We ran PBE on Al5InN6(10-10) surface (P31m) (4.8 Å thick layer) and found that its conduction band minimum below the vacuum level is 3.9 eV.
We ran PBEsol on a neutral Sn-on-Se antisite (site 3 of 3) in Ca3SnSe4 (Pmmm) (32-site supercell) (remark: doubtful: the moment doesn't fit the electron count, so bands are partly filled on this k-mesh) and found that its net magnetic moment of the simulation cell (spin only) is 1.333 Bohr magnetons and its largest atomic spin magnetic moment is 0.345 Bohr magnetons.
When N substituting for C (site 3 of 5) in Si6C5Ge (P1) (1 in 10) is calculated with PBEsol (remark: doubtful: it includes the strain energy of another functional's geometry), the energy of substitution is -0.6 eV.
When a (110) slab of FeRh (around 10 angstroms thick, outermost iron swapped out for zirconium) is calculated with PBE, the net spin moment is 1.2 μB/atom.
When a two-dimensional crystal of Ga2TeSe is calculated with PBEsol (remark: doubtful), the ionization potential is 5.6 eV.
We ran LDA on an As atom occupying a Ge lattice site (next to 4 Ge) in Ge3C (P-3m1) (1/24 substitution) (remark: doubtful: it includes the strain energy of another functional's geometry) and found that its energy of substitution is 0.4 eV.
We ran PBE on a Se atom occupying a N lattice site (site 1 of 2) in beta-Si3N4 (1/16 substitution) (remark: doubtful) and found that its net magnetic moment of the simulation cell (spin only) is 0.944 Bohr magnetons.
When a two-dimensional crystal of Sc3Sb2AsSe3Te6 is calculated with PW91 (remark: doubtful), the conduction band minimum below the vacuum level is 5.1 eV.
We ran PBEsol on a neutral Si vacancy defect (site 8 of 8) in GeSi8C3 (P3m1) (36-site supercell) and found that its mean outward relaxation of the nearest neighbours around the defect is -0.428 Å and its maximum change in position of a host atom is 0.486 Å.
When RbAu(110) surface (Pm-3m) (8.9 Å thick layer) is calculated with TPSS, the ionization potential is 3.6 eV.
We ran LDA on the (100) surface of D022 TiAl3 (I4/mmm) (5.7 Å film) and found that its average DOS within approximately ±0.2 eV of the Fermi level is 0.845 states/eV per atom.
When ZrTiO4(001) surface (P2/c) (5.1 Å thick layer) is calculated with PBEsol, the γ_surf is 1.1 J/m^2.
We ran PBEsol on CdHg2Te3(010) surface (Imm2) (13.8 Å thick layer) and found that its average nearest-neighbor distance is 2.776 Å, its slab thickness d between the centres of the outermost atoms is 11.92 Å and its minimum interatomic distance is 2.763 Å.
When a Li atom occupying a Mg lattice site in geikielite (MgTiO3) (R-3) (1/8 substitution) is calculated with r2SCAN, the net magnetic moment of the simulation cell (spin only) is 1 Bohr magnetons and the largest atomic spin magnetic moment is 0.084 Bohr magnetons.
We ran PBE on In3GaP4 (Amm2) and found that its computed largest spacing between adjacent energy levels near the Fermi level is 0.622 eV and its computed electronic gap between occupied and empty levels is 0.622 eV. Experimentally, In0.75Ga0.25P (P63mc) has a band gap of 1.6 eV (nanostructure, 10 K, photoluminescence assigned to band-to-band emission).
We ran PBEsol on SiGeO4 (Cmmm) (remark: doubtful: it includes the strain energy of another functional's geometry) and found that its formation energy per atom is -2.3 eV atom⁻¹.
When the (001) surface of Ni3Bi4 (C2/m) (11.1 Å film) is calculated with PBE, the WF is 4.1 eV.
We ran rev-vdW-DF2 on the (110) surface of CaCl2 (Fm-3m) (11.7 Å film) and found that its conduction band minimum below the vacuum level is 2.0 eV.
We ran r2SCAN+rVV10 on a two-dimensional crystal of TaWSe4 (Cm) (1 ML) and found that its average DOS within approximately ±0.2 eV of the Fermi level is 0.500 states/eV per atom.
When Ni(111) surface (4.0 Å thick layer) is calculated with PBE, the net spin moment is 0.7 μB/atom.
We ran r2SCAN+rVV10 on WMoSi2(10-10) surface (P-3m1) (10.7 Å thick layer) and found that its WF is 4.7 eV.
We ran r2SCAN on a Cd atom occupying a Li lattice site in Li2AgP (P63/mmc) (Cd doping level: 25%) and found that its average DOS within approximately ±0.4 eV of the Fermi level is 0.186 states/eV per atom.
We ran PBE on the (11-20) surface of PtTe2 (P-3m1) (6.1 Å film) and found that its average nearest-neighbor distance is 2.642 Å, its slab thickness d between the centres of the outermost atoms is 3.875 Å and its minimum interatomic distance is 2.613 Å.
When fluorite-type SrCl2(110) surface (Fm-3m) (22.0 Å thick layer) is calculated with r2SCAN, the γ_surf is 0.3 J/m^2.
When a neutral Ta-on-Nb antisite in B2TaNbO8 (I-4m2) (48-atom cell) is calculated with PBE, the computed largest spacing between adjacent energy levels near the Fermi level is 2.937 eV and the computed electronic gap between occupied and empty levels is 2.937 eV.
When PbMgSe2(11-20) surface (R-3m) (8.1 Å thick layer) is calculated with PBEsol, the γ_surf is 0.5 J/m^2.
When an As atom occupying a Te lattice site (3-fold site) in Sb2STe2 (R3m) (As doping level: 12.5%) is calculated with PBE+D3(BJ), the cell parameter a is 4.089 Å, the c is 28.56 Å, the doped-site bond distance d_avg, averaged over the 3 nearest neighbours is 2.747 Å and the relative change in volume per atom is -3.052 %.
We ran PBEsol on MnFeNi2(100) surface (I-4m2) (7.0 Å thick layer) (remark: not the ground state) and found that its average nearest-neighbor distance is 2.400 Å, its slab thickness d between the centres of the outermost atoms is 5.795 Å and its minimum interatomic distance is 2.345 Å.
We ran HSE06 on Al2In2GaAs2Sb3 (Pm) (remark: doubtful: it includes the strain energy of another functional's geometry) and found that its formation energy referenced to the Cm phases of In4GaAs2Sb3 and Al4GaAs2Sb3 is 4.322 meV atom⁻¹.
When AlGa2As3(11-20) surface (P3m1) (8.0 Å thick layer) is calculated with PBEsol, the γ_surf is 0.7 J/m^2.
We ran r2SCAN on a neutral Sb vacancy defect in LaSbTe (P4/nmm) (24-site supercell) (remark: doubtful) and found that its average DOS within approximately ±0.4 eV of the Fermi level is 0.249 states/eV per atom.
We ran LDA on Na3As-type Na3Sb and found that its mean atomic volume is 28 Å3/atom. In experiments on it, the volume is 29.48 Å³/atom (diffraction).